DFT results

We ran DFT (PBE) on Ba3In2O6 (space group I4/mmm) (-0.8% biaxial strain in the (100) plane) and found that its atomic volume is 17.7 Å³/atom. Experimentally, unstrained Ba3In2O6 (I4/mmm) has a volume of 17.33 Å³/atom (diffraction). When Ge13 Si1 (space group #160) (+3% biaxial strain in the (10-10) plane) is calculated with DFT (r2SCAN), the atomic volume is 23.7 Å³/atom.